Calculations on TiV<sub>2</sub>CN<sub>2</sub> (P-6m2) (fixed TiW<sub>2</sub>CN<sub>2</sub> cell) with hybrid DFT (HSE06) yield a net magnetization of 0.40 Bohr magnetons per atom. With vdW-DF-C09, we obtain for CoTi<sub>3</sub> (P4/mmm) (remark: doubtful: the smearing may have much effect on the result) a net magnetization of 0.00 Bohr magnetons per atom. Calculations on TiAgMoAl5 (P4/mmm) with DFT (PBE) yield a net magnetization of 0.08 Bohr magnetons per atom. With DFT (PBEsol), we obtain for MgNiBi (F-43m) (fixed MgNiSb cell) a net magnetization of 0.00 Bohr magnetons per atom. With DFT (PBE), we obtain for Ti<sub>2</sub>AgAl (I4/mmm) a net magnetization of 0.29 Bohr magnetons per atom. With DFT (PBEsol), we obtain for TaNi3 (I4/mmm) (on the lattice of TaGa3) a net magnetization of 0.00 Bohr magnetons per atom. Calculations on TiCu (P4/mmm) (fixed MoCu cell) with DFT (PBE) yield a net magnetization of 0.00 Bohr magnetons per atom. With DFT (PBE), we obtain for NiBi (P6<sub>3</sub>/mmc) (fixed NiSb cell) a net magnetization of 0.00 Bohr magnetons per atom. Calculations on IrNi (P-3m1) with DFT (r2SCAN) (remark: doubtful) yield a net magnetization of 0.44 Bohr magnetons per atom. With PW91, we obtain for TiCl2 (Fm-3m) a net magnetization of 0.67 Bohr magnetons per atom. With LDA (VWN), we obtain for TiPt<sub>2</sub> (Cmmm) a net magnetization of 0.00 Bohr magnetons per atom. Calculations on FeAg (P4/mmm) with AM05 yield a net magnetization of 1.43 Bohr magnetons per atom. Calculations on LiTiTe<sub>2</sub> (P-3m1) with LDA+U yield a net magnetization of 0.25 Bohr magnetons per atom. Calculations on CsVBr<sub>3</sub> (P6<sub>3</sub>/mmc) (fixed CsCdBr<sub>3</sub> cell) with DFT (PBEsol) yield a net magnetization of 0.60 Bohr magnetons per atom. Calculations on IrPtAg2 (P4/mmm) with revTPSS yield a net magnetization of 0.18 Bohr magnetons per atom. Calculations on VC<sub>2</sub> (P6/mmm) (fixed VB<sub>2</sub> cell) with DFT (PBEsol) yield a net magnetization of 0.00 Bohr magnetons per atom. Calculations on L12 Ni3Ge (Pm-3m) (on the lattice of Ni3Si) with DFT (r2SCAN) yield a net magnetization of 0.00 Bohr magnetons per atom. With AM05, we obtain for TiVCN (P3m1) a net magnetization of 0.09 Bohr magnetons per atom. With DFT (PBEsol), we obtain for NiAg<sub>3</sub> (P-6m2) (remark: doubtful) a net magnetization of 0.02 Bohr magnetons per atom. With DFT (r2SCAN), we obtain for D022 VPt3 (I4/mmm) a net magnetization of 0.26 Bohr magnetons per atom. Experiment gives it a saturation moment per atom of 0.025 μB (4.2 K, high-field magnetization to 150 kOe). With hybrid DFT (HSE06), we obtain for TiF<sub>2</sub> (Fm-3m) a net magnetization of 0.67 Bohr magnetons per atom. Calculations on B2 CoGa (Pm-3m) (on the lattice of CoAl) with DFT (r2SCAN) yield a net magnetization of 0.18 Bohr magnetons per atom. Calculations on PtRhCu2 (I-4m2) (on the lattice of PtAgCu2) with DFT-LDA yield a net magnetization of 0.00 Bohr magnetons per atom. With DFT-LDA, we obtain for K<sub>2</sub>CuBr<sub>4</sub> (P4/mmm) a net magnetization of 0.00 Bohr magnetons per atom.